tetragonal Al$_{2}$NiNb (No. 119) | revPBE | calculated band gap: 0.00 eV
PbSnSe2 (R-3m) | DFT (PBE) | volume: 29.3 Å³ per atom
ordered W$_{0.5}$Mo$_{0.5}$Se$_{2}$, two-dimensional structure | DFT-LDA | calculated E$_{g}$ (direct): 1.543 eV
tetragonal InCa$_{2}$LiO$_{4}$ (No. 123) | MACE-MPA-0 (machine-learned potential) | volume: 13.7 Å³ per atom
AlN (F-43m) | TPSS | volume: 10.6 Å³ per atom [observed: AlN (P63mc): volume = 10.43 Å³/atom (diffraction)]
orthorhombic BeHg$_{2}$STe$_{2}$ (No. 44) | SevenNet-0 (machine-learned potential) (remark: doubtful: it relaxed to a cell whose proportions differ from the given one's by over 8%; without LO-TO splitting) | maximum zone-center phonon frequency (no LO-TO splitting): 444 cm^-1
orthorhombic AlBNAs (No. 25) | PET-OMat-S (machine-learned potential) | isotropic shear modulus μ (Hill approximation): 49.44 GPa | VRH Young's modulus: 130.2 GPa | VRH Poisson's ratio: 0.317 | isotropic aggregate V$_{P}$: 6.617 km/s | speed of sound (shear waves, polycrystal): 3.427 km/s | elastic-constant Debye temperature T$_{D}$: 492.1 K
tetragonal ordered Sc$_{0.8}$Al$_{0.2}$N (No. 139) | DFT (PBEsol) | lowest ω$_{opt}$(Γ) (< 0 if imaginary): 60.95 cm^-1
rhombohedral Co$_{8}$WTaTi$_{2}$ (No. 160), -1% biaxial strain in the (0001) plane | DFT (PBE) | lattice constant a: 4.654 Å | cell length c: 23.20 Å | density: 10.67 g/cm^3 | average nearest-neighbor distance ⟨d$_{NN}$⟩: 2.452 Å | minimum distance from Ta to its nearest neighbors: 2.697 Å | longest center-to-vertex distance in the Ta coordination polyhedron: 2.910 Å
tetragonal ordered Zn$_{0.5}$Hg$_{0.5}$S (No. 115) | GW (G0W0 from PBE) | calculated band gap: 1.14 eV
tetragonal Zn$_{2}$Na$_{2}$CSe (No. 99), -2.4% uniaxial strain along [001] | DFT (PBEsol) | m$_{e}$*: 0.12 m_e
trigonal WTaS$_{3}$Se (No. 156) | r2SCAN+rVV10 (remark: doubtful: it includes the strain energy of another functional's geometry) | enthalpy of formation: -1.01 eV/atom
PtSnSe$_{4}$, two-dimensional structure, +1% biaxial strain in its plane | DFT (PBEsol) | average nearest-neighbor distance ⟨d$_{NN}$⟩: 2.546 Å | distance between the outermost atomic planes: 2.968 Å | minimum distance from Sn to its nearest neighbors: 2.703 Å | longest center-to-vertex distance in the Sn coordination polyhedron: 2.714 Å
low cristobalite (SiO$_{2}$) | revPBE+D3(BJ) | calculated band gap: 5.88 eV [observed: SiO2 (phase not stated): band gap = 9.0 eV (300 K)]
tetragonal SnTiPb$_{2}$O$_{6}$ (No. 99) | WC | m$_{e}$*: 0.77 m_e
trigonal PbSiCSn (No. 156) | PET-MAD-S 1.6 (machine-learned potential) | volume: 22.3 Å³ per atom
TiCr3N4 (Pm-3m) | PET-OMat-S (machine-learned potential) (remark: not the ground state) | lowest ω$_{opt}$(Γ) (< 0 if imaginary): 87.36 cm^-1
cubic Li$_{2}$S (No. 225), on the lattice of Li2Se | r2SCAN+D3(BJ) | c$_{44}$: 25.36 GPa | VRH Poisson's ratio: 0.083 | isotropic aggregate V$_{P}$: 6.449 km/s | speed of sound (shear waves, polycrystal): 4.348 km/s | elastic-constant Debye temperature T$_{D}$: 543.9 K
Mo | r2SCAN meta-GGA | density of electronic states g(E) within roughly 0.2 eV on either side of the Fermi level: 0.570 states/eV per atom | mean carrier speed at the Fermi energy: 8.322 10⁵ m/s
Cu2TlInSe4 (I-4), -1.2% uniaxial strain along [001] | DFT (PBE) | volume: 26.0 Å³ per atom
tetragonal Mo$_{2}$N, +1% uniaxial strain along [001] | DFT-LDA | volume: 11.6 Å³ per atom [observed: unstrained Mo2N (I41/amd): volume = 11.76 Å³/atom (diffraction)]
monoclinic IrCoPt$_{2}$Si$_{4}$ (No. 6) | PET-OMat-S (machine-learned potential) | lowest ω$_{opt}$(Γ) (< 0 if imaginary): 72.85 cm^-1
trigonal TiNbTa$_{2}$N$_{4}$ (No. 156), +0.5% biaxial strain in the (0001) plane | PET-OMat-S (machine-learned potential) | E$_{strained}$ − E$_{unstrained}$: 1.057 meV atom⁻¹ | average in-plane normal stress (+ tensile, − compressive): 3.165 GPa
monoclinic Nb$_{2}$TaCO$_{2}$ (No. 8) | r2SCAN meta-GGA | density of electronic states g(E) within roughly 0.2 eV on either side of the Fermi level: 0.475 states/eV per atom
monoclinic Ag$_{2}$Li (No. 10), +0.5% uniaxial strain along [010] | SevenNet-l3i5 (machine-learned potential) | E$_{strained}$ − E$_{unstrained}$: 0.050 meV atom⁻¹ | uniaxial stress (+ tensile, − compressive): 0.185 GPa
B2 NiMn (Pm-3m), at 4 GPa | revPBE | net magnetic moment μ: 2.15 μ_B/atom
tetragonal Bi$_{2}$CaO$_{6}$ (No. 136) | MACE-MPA-0 (machine-learned potential) | lowest ω$_{opt}$(Γ) (< 0 if imaginary): 62.10 cm^-1
cubic ordered Zn$_{0.5}$Cd$_{0.5}$Ga$_{2}$O$_{4}$ (No. 216) | WC (remark: doubtful: it includes the strain energy of another functional's geometry) | enthalpy of formation: -1.77 eV/atom
corderoite (Hg$_{3}$S$_{2}$Cl$_{2}$), at 1 GPa | r2SCAN meta-GGA | lowest ω$_{opt}$(Γ) (< 0 if imaginary): 28.75 cm^-1
orthorhombic MoWS$_{3}$O (No. 44) | CHGNet 0.3.0 (machine-learned potential) (remark: doubtful) | highest Γ-point phonon frequency of the simulation cell: 527.8 cm^-1
hexagonal ordered CdSe$_{0.5}$Te$_{0.5}$ (No. 187), at 4.5 GPa | DFT (PBEsol) | volume: 23.4 Å³ per atom
rhombohedral NiCoSi$_{2}$P$_{2}$ (No. 160) | DFT-LDA | volume: 12.6 Å³ per atom